Calculations on rhombohedral Sb in R-3m, rhombohedral (biaxially strained by +2% in the (0001) plane) with PBE+D3(BJ) yield a volume of 30.4 Å³ per atom. Experimentally, unstrained Sb (R-3m) has a volume of 30.21 Å³/atom (299 K, diffraction).
With r²SCAN+D3(BJ), we obtain for 6H-GeC in P6$_3$mc, hexagonal (initially P63mc) (remark: doubtful: it includes the strain energy of another functional's geometry) an energy of formation of 0.30 eV per atom.
Calculations on BaH$_2$GeO$_4$ in I-42d, tetragonal with DFT (PBEsol) yield an energy of formation of -1.95 eV per atom.
With DFT (PBE), we obtain for ordered Hf$_{0.75}$Zr$_{0.25}$O$_2$ in I-42m, tetragonal (biaxially strained by +1% in the (001) plane) an energy relative to the unstrained cell of 3.669 meV/atom and a mean in-plane stress, positive in tension of 5.462 GPa.
With DFT (PBE), we obtain for Cd3Hg2S3Se2 in R3m (-1.5% biaxial strain in the (0001) plane) a lowest optical phonon at the zone centre (negative if imaginary) of 18.54 cm⁻¹.
With RPBE, we obtain for Pb$_2$RbPBr$_2$ in P-6m2, hexagonal (biaxially strained by -1% in the (0001) plane) (remark: without LO-TO splitting) a top optical phonon of 205 cm⁻¹.
Calculations on InAg$_3$ in Pm-3m, cubic (lattice fixed to that of Mg$_3$In) with PET-MAD-S 1.6 (machine-learned potential) (remark: without LO-TO splitting) yield a top optical phonon of 85 cm⁻¹.
Calculations on bcc Fe in Im-3m, cubic (biaxially strained by +4.5% in the (111) plane) with DFT (PBEsol) yield a net moment of 2.25 μB per atom. In experiments on unstrained Fe (bcc, Im-3m), the saturation moment per atom is 2.2 μB (0 K).
Calculations on NiRbCsF$_6$ in F-43m, cubic with DFT (PBEsol) yield a lowest optical phonon at the zone centre (negative if imaginary) of 63.15 cm⁻¹.
With HSE06@PBE, we obtain for ordered In$_{0.5}$Al$_{0.5}$P in P3m1, trigonal (+2% axial strain in the [1-100] direction) a calculated band gap of 1.67 eV. As measured, In0.5Al0.5P (alloy, F-43m) has a smallest direct gap of 2.69 eV (film, 5 K).
Calculations on a free-standing 2D crystal of MoWSe$_2$Te$_2$ with DFT (PBE) (remark: doubtful) yield an ionization potential of 4.61 eV.
With PET-OMAD-S (machine-learned potential), we obtain for Mg$_3$Cu$_3$P$_4$ in P-43m, cubic a volume of 17.4 Å³ per atom.
Calculations on TiS2 in P-3m1 (+3% biaxial strain in the (0001) plane) with DFT-LDA yield a lowest optical phonon at the zone centre (negative if imaginary) of 151.7 cm⁻¹.
With DFT (PBEsol), we obtain for AlIn$_7$P$_3$Sb$_5$ in P3m1, trigonal ((0001) in-plane biaxial strain of +2.4%, no out-of-plane cell relaxation) an energy relative to the unstrained cell of 10.78 meV/atom and a mean in-plane stress, positive in tension of 2.567 GPa.
With DFT (PBEsol), we obtain for tetragonal LaC2 in I4/mmm a density of 5.471 g/cm³, a mean distance to the nearest neighbour of 1.735 Å, a lattice constant a of 3.892 Å, a lattice constant c of 6.528 Å and a mean distance from the La site to its 10 nearest neighbours of 2.785 Å. Experimentally, LaC2 (I4/mmm) has a density of 5.29 g/cm³ (tetragonal, 298 K) and a = 3.94, c = 6.572 Å (body-centred tetragonal).
With AM05, we obtain for Pb$_2$LiO$_6$I in Fm-3m, cubic (biaxially strained by -3% in the (111) plane) (remark: doubtful) a hole mass (harmonic mean over directions) of 1.019 m_e.